Mo2ReS6 (Cm) by LDA -> average DOS within approximately ±0.2 eV of the Fermi level 0.473 states/eV per atom
Ti2NbN3 (Immm), +0.75% uniaxial strain along [100] by PET-OMat-S (machine-learned potential) -> strain-induced change in total energy 0.573 meV/atom, stress along the uniaxial loading direction (positive for tension) 2.407 GPa
WMoTe4 (P-3m1), -0.75% biaxial strain in the (0001) plane by rev-vdW-DF2 -> strain-induced change in total energy 1.447 meV/atom, average in-plane stress (tensile positive) -1.174 GPa
Si5C3Ge2 (Imm2), +3% biaxial strain in the (001) plane, other dimensions held by PET-OMat-S (machine-learned potential) -> strain-induced change in total energy 21.60 meV/atom, average in-plane stress (tensile positive) 7.734 GPa
Hg5 Mg1 S6 (#8) by r2SCAN -> hole effective mass (harmonic mean over directions) 0.165 m_e
Cl3 Rb1 V1 (#194) by r2SCAN -> maximum local spin moment 2.647 Bohr magnetons [measured: ordered moment 2.31 μB (for V, extrapolated to 0 K, by neutron scattering)]
Co1 Ni1 Pt2 Si4 (#6) by PBE -> average volume per atom 13.7 A^3/atom
Ca1 Cl1 N1 Sr1 (#160), +1.2% (0001) biaxial strain by PET-OMAD-S (machine-learned potential) -> strain-induced change in total energy 2.190 meV/atom, average in-plane stress (tensile positive) 1.410 GPa
C1 Ge5 Si6 (#156), -3% (0001) biaxial strain by LDA -> average DOS within approximately ±0.4 eV of the Fermi level 0.103 states/eV per atom
Cl6 Co1 Ir1, isolated sheet, under an in-plane biaxial strain of +0.75% by TPSS -> conduction band minimum below the vacuum level 5.37 eV
Eu1 In4 Na2 (#63) by PBE+U -> maximum local spin moment 6.760 Bohr magnetons
Al4AsSb3 (I-42m) by PET-OMAD-S (machine-learned potential) -> stiffness matrix element C44 39.52 GPa, polycrystalline Poisson's ratio ν (Hill average) 0.263, Vickers hardness HV from an empirical formula 4.628 GPa, polycrystalline P-wave velocity 4.795 km/s, transverse sound velocity vt of the polycrystalline aggregate 2.718 km/s, θD from the mean sound velocity 298.4 K